First-principles data

Crystal	Space group	System	Functional	Result	observed
tetragonal Fe2Ni3Au	P4/mmm, tetragonal	using the Fe2Ni3Cu cell parameters	LDA	N(E) within ~0.2 eV of E_F 0.772 states/eV per atom; spin polarization near the Fermi level -23.11 %; maximum atom-resolved spin moment 2.321 μ_B	-
orthorhombic Ga4AlAs2Bi3	Imm2, orthorhombic	-	r2SCAN+SOC	N(E) within ~0.2 eV of E_F 0.033 states/eV per atom	-
Ga2Al2BSb5	R3m	-	r2SCAN+rVV10	N(E) within ~0.2 eV of E_F 0.029 states/eV per atom	-
yuanjiangite (AuSn)	-	(0001) plane strained biaxially by +2.4%, remaining dimensions unchanged	vdW-DF	N(E) within ~0.2 eV of E_F 0.408 states/eV per atom; average Fermi velocity 10.08 10⁵ m/s; average in-plane stress (tensile positive) 2.377 GPa	-
tetragonal TiNbCu	P4/nmm, tetragonal	-	LDA	N(E) within ~0.2 eV of E_F 0.911 states/eV per atom	-
orthorhombic NbW2MoB4	Amm2, orthorhombic	-	HSE06	N(E) within ~0.2 eV of E_F 0.287 states/eV per atom	-
hexagonal ordered Zr3Ga0.5Al0.5	P-6m2, hexagonal	-	N12	N(E) within ~0.2 eV of E_F 0.849 states/eV per atom	-
Mo2Ru	Cmme	-	rev-vdW-DF2	N(E) within ~0.2 eV of E_F 1.073 states/eV per atom	-
tetragonal HgHfPd	P4/nmm, tetragonal	-	BEEF-vdW	N(E) within ~0.2 eV of E_F 0.597 states/eV per atom	-
trigonal Sc2HfRh2	P-3m1, trigonal	-	v2-sregTM	N(E) within ~0.2 eV of E_F 0.661 states/eV per atom	-
tetragonal MnAu2	I4/mmm, tetragonal	-	LDA	N(E) within ~0.2 eV of E_F 0.333 states/eV per atom; average Fermi velocity 7.254 10⁵ m/s; spin polarization near the Fermi level -6.91 %; maximum atom-resolved spin moment 3.572 μ_B	ordered moment 3.5 μB (for Mn)
hexagonal ZrAgSi	P-6m2, hexagonal	-	r2SCAN-L	N(E) within ~0.2 eV of E_F 0.557 states/eV per atom; average Fermi velocity 2.596 10⁵ m/s	-
orthorhombic Cu2SnS3	Imm2, orthorhombic	biaxial ε_∥ = +2%, (001) plane	PBEsol	N(E) within ~0.2 eV of E_F 0.079 states/eV per atom; ΔE vs. the undeformed cell 3.902 meV per atom; average in-plane stress (tensile positive) 1.577 GPa	-
tetragonal Zr2CuSn	P4/mmm, tetragonal	using the Ti2CuSn cell parameters	HSE06	N(E) within ~0.2 eV of E_F 0.601 states/eV per atom	-
hexagonal Mg3Zr	P-6m2, hexagonal	-	r2SCAN-L	N(E) within ~0.2 eV of E_F 0.601 states/eV per atom; average Fermi velocity 4.261 10⁵ m/s	-
LaTi2Zn	P4mm	-	N12	N(E) within ~0.2 eV of E_F 1.404 states/eV per atom; average Fermi velocity 2.481 10⁵ m/s	-
B20 MnSi	P213, cubic	biaxial ε_∥ = +0.75%, (001) plane	optB86b-vdW	N(E) within ~0.2 eV of E_F 0.689 states/eV per atom; spin polarization near the Fermi level -47.81 %; maximum atom-resolved spin moment 1.040 μ_B	unstrained MnSi (B20, P213): ordered moment 0.4 μB (for Mn, approximate, helical ordered state)
tetragonal Mg2TiSn	P4/mmm, tetragonal	-	WC	N(E) within ~0.2 eV of E_F 0.630 states/eV per atom; average Fermi velocity 3.730 10⁵ m/s	-
Fe3Ge	Pm-3m	-1.6% biaxial strain in the (001) plane	r2SCAN	N(E) within ~0.2 eV of E_F 0.406 states/eV per atom; average Fermi velocity 5.196 10⁵ m/s; spin polarization near the Fermi level 6.26 %; maximum atom-resolved spin moment 2.730 μ_B; ΔE vs. the undeformed cell 3.895 meV per atom; average in-plane stress (tensile positive) -3.217 GPa	unstrained Fe3Ge (Pm-3m): ordered moment 2.2 μB (for Fe, magnetization and Mossbauer spectroscopy)
hexagonal V2RhC	P63/mmc, hexagonal	-	OFR2	N(E) within ~0.2 eV of E_F 0.769 states/eV per atom	-
tetragonal TiNbRu2	P4/mmm, tetragonal	-	WC	N(E) within ~0.2 eV of E_F 1.069 states/eV per atom; average Fermi velocity 3.126 10⁵ m/s	-
BaAuPb3	I4mm	on the lattice of BaAuIn3	r2SCAN	N(E) within ~0.2 eV of E_F 0.393 states/eV per atom	-
trigonal Sc3HfGa2C2	P3m1, trigonal	-	r2SCAN	N(E) within ~0.2 eV of E_F 0.408 states/eV per atom	-
β-Sn	-	biaxial ε_∥ = -1%, (110) plane	LDA	N(E) within ~0.2 eV of E_F 0.481 states/eV per atom; average Fermi velocity 12.56 10⁵ m/s; direction-averaged Drude plasma frequency 9.272 eV; ρ_0λ averaged over transport directions 8.323 10⁻¹⁶ Ω m²; ΔE vs. the undeformed cell 1.942 meV per atom; average in-plane stress (tensile positive) -1.168 GPa	-
tetragonal SrZn2InGa	I4mm, tetragonal	-	HSE06	N(E) within ~0.2 eV of E_F 0.317 states/eV per atom	-
anti-CdI2-type Ti2O	P-3m1, trigonal	-	LDA	N(E) within ~0.2 eV of E_F 0.359 states/eV per atom; average Fermi velocity 3.646 10⁵ m/s	-
ZrPd	P4/nmm	-	PBEsol	N(E) within ~0.2 eV of E_F 0.842 states/eV per atom; isotropic shear modulus μ (Hill approximation) 50.04 GPa; E_VRH 133.9 GPa; elastic modulus C11 169.8 GPa; elastic modulus C12 132.5 GPa; elastic modulus C13 106.5 GPa	-
ScIrGa2	Cmcm	+3% uniaxial strain along [010]	vdW-DF2	N(E) within ~0.2 eV of E_F 0.723 states/eV per atom; ΔE vs. the undeformed cell 3.938 meV per atom; σ_uniaxial (tensile > 0) 2.217 GPa	-
AgO	P42/mmc	-	r2SCAN	N(E) within ~0.2 eV of E_F 0.436 states/eV per atom; average Fermi velocity 3.564 10⁵ m/s; direction-averaged Drude plasma frequency 3.328 eV; unscreened plasma energy in the basal plane 2.904 eV; bare c-axis plasma frequency ω_p,c 4.045 eV; ρ_0λ averaged over transport directions 17.65 10⁻¹⁶ Ω m²	-
Ta3Ir	Pm-3n	on the lattice of Mo3Ir	PBEsol	N(E) within ~0.2 eV of E_F 0.495 states/eV per atom	-
hexagonal HfTi2	P-62m, hexagonal	using the HfZr2 cell parameters	r2SCAN+rVV10	N(E) within ~0.2 eV of E_F 1.104 states/eV per atom	-
L21 TaCo2Al	-	-	r2SCAN+rVV10	N(E) within ~0.2 eV of E_F 0.205 states/eV per atom; average Fermi velocity 4.941 10⁵ m/s; spin polarization near the Fermi level 100 %; maximum atom-resolved spin moment 1.159 μ_B	ordered moment 0.75 μB (for Co)